Simulation summary

Task: estimate the BLYP result for α-niobium dioxide.
Answer: calculated bandgap 0.45 eV
Experiment gives it a band gap of 0.88 eV.

Q: What does HSE06+D3 give for oxammite (C2H10N2O5)?
A: The calculated bandgap is 5.13 eV.

Task: estimate the SCAN result for TiTa2SiC4 (P3m1).
Answer: calculated bandgap 0.00 eV

Q: What does PBE0@PBE give for Hg3Mg5S7Se (P3m1)?
A: The calculated bandgap is 2.20 eV.

Q: What does RS-DDH give for C23H12F3NO6S4 (P-1) (at 2 GPa)?
A: The calculated bandgap is 2.21 eV.

Q: What does HSE06 give for Ca2Sr2SiGe (Imma)?
A: The calculated bandgap is 0.86 eV.

Q: What does HSEsol give for ordered PbSe0.5Te0.5 (Pmn21)?
A: The calculated bandgap is 0.81 eV.
Experiment gives PbSe0.5Te0.5 (alloy, Fm-3m) a band gap of 0.3 eV (300 K, optical gap).

Q: What does HSE06 give for Ga2In5As2Sb5 (R3m) (at 1 GPa)?
A: The calculated bandgap is 0.00 eV.

Task: estimate the DD-RSH-CAM result for magnesium acetylide (P42/mnm) (+1.6% biaxial strain in the (001) plane).
Answer: calculated bandgap 4.80 eV

Q: What does HSE06 give for Al7As3Sb4 (R3m)?
A: The calculated bandgap is 1.12 eV.

Q: What does PBEsol give for In4AuCu2 (C2/m)?
A: The calculated bandgap is 0.00 eV.

Task: estimate the HSE06 result for L10 RhTi (+3% uniaxial strain along [001], other dimensions held).
Answer: calculated bandgap 0.00 eV
As measured, unstrained RhTi (phase not stated) has a band gap of 0 eV (a metal, no gap).

Q: What does HSE06 give for SnZnS2 (P-3m1)?
A: The calculated bandgap is 0.00 eV.

Q: What does LDA give for CI2Se4 (Pna21) (at 2 GPa)?
A: The calculated bandgap is 1.10 eV.

Q: What does HSE06 give for Al8N2AsP3Sb2 (C2)?
A: The calculated bandgap is 1.44 eV.

Task: estimate the B3LYP result for LiH3N3C3Se3Cl (R3m).
Answer: calculated bandgap 2.34 eV